DFT results

Crystal & Space group & Case & Theory & Cell volume per atom [A^3/atom] & expt. \\
\hline
LiBiTi2O6 & P4mm, tetragonal & - & r2SCAN+D3(BJ)-ATM & 12.5 & - \\
MgV2S6 & C2/m & - & DFT-PBEsol & 22.1 & - \\
AsCl2Br & P1 & at 2 GPa & r2SCAN+D3(BJ) & 27.0 & - \\
NiS & Fm-3m, cubic & - & PET-OMAD-S (machine-learned potential) & 12.6 & NiS (R3m): volume = 13.96 Å³/atom (diffraction) \\
Ga2AlPSb2 & I-4m2, tetragonal & - & DFT-PBEsol & 25.7 & - \\
Fe4CoNi & P2/m, monoclinic & - & SevenNet-l3i5 (machine-learned potential) & 11.6 & - \\
Sc6B2InSn & Fm-3m, cubic & - & DFT (LDA) & 19.0 & - \\
S & C2221, orthorhombic & (001)-plane biaxial strain: -1.5% & HSE06+D3 & 27.3 & unstrained S (Fddd): volume = 25.76 Å³/atom (298 K, diffraction) \\